Compound; Space group; Case; Method; Remark; Result; experiment
ordered IrSn0.5Ge0.5; Pmma, no. 51; superlattice with 1/1 periodicity; PET-MAD-S 1.6 (machine-learned potential); -; incompressibility 168 GPa; -
Hg2Mg4S2Te3Se; Cm, no. 8; -; DFT (r2SCAN); -; conduction-band effective mass 0.11 m_0; -
Zr3Ru2Ir; P4/mmm, no. 123; -; DFT (PBEsol); -; "elastic stiffness coefficient c33 308.2 GPa; elastic stiffness coefficient c44 66.15 GPa; largest normal-mode wavenumber at the simulation cell's Brillouin-zone center 233.0 1/cm; νH 0.348; polycrystalline longitudinal sound velocity 5.207 km/s; speed of sound (shear waves, polycrystal) 2.514 km/s"; -
Ti4WRu3; P4/mmm, no. 123; -; PET-MAD-S 1.6 (machine-learned potential); -; incompressibility 169 GPa; -
Ag5Pd5Sn2; Pmma, no. 51; superlattice with 2/2 periodicity; DFT (r2SCAN); -; average volume per atom 16.9 Å³/atom; -
ordered Sr0.5Ca0.5AuBi; P3m1, no. 156; superlattice with 1/1 periodicity; DFT (LDA); -; electronic density of states near the Fermi level (within about 0.4 eV) 0.199 states/eV per atom; -
TaIrRhZn; I-4m2; -; AM05; doubtful: it includes the strain energy of another functional's geometry; formation energy -0.56 eV atom⁻¹; -
AgGa2S3Br; Cm; -; hybrid DFT (HSE06); -; average distance d_avg from Ga to the 4 nearest atoms 2.301 Å; -
Rb2CuAuC4; P4/mmm, no. 123; superlattice with 2/2 periodicity; DFT (r2SCAN); doubtful: differences from other cells or methods may come from unequal k-meshes, smearings or other settings; "reflectance (589 nm) 17.79 %; refractive index at a wavelength of 589 nm 2.458; imaginary refractive index (589 nm) 0.012"; -
LaCuAuGaGe; Imm2, no. 44; superlattice with 1/1 periodicity; DFT (r2SCAN); -; formation energy -0.63 eV atom⁻¹; -
WIr2; C2/m, no. 12; -; hybrid DFT (HSE06); -; formation energy -0.24 eV atom⁻¹; -
TiAu2; I4/mmm, no. 139; -; vdW-DF-cx; doubtful: it includes the strain energy of another functional's geometry; formation energy -0.45 eV atom⁻¹; -
WC2; R-3m, no. 166; -; DFT (PBEsol); -; average volume per atom 8.4 Å³/atom; -
YGa2; Fd-3m, no. 227; -; DFT (PBEsol); -; average volume per atom 18.9 Å³/atom; YGa2 (P6/mmm): volume 21.05 Å³/atom (diffraction)
A15 V3Al; -; -; r²SCAN-L; doubtful: it includes the strain energy of another functional's geometry; formation energy -0.16 eV atom⁻¹; -
Sc2Se3; -; freestanding sheet, bilayer, 0° twist, Se atop Sc; DFT (r2SCAN); -; electron affinity χ 4.92 eV; -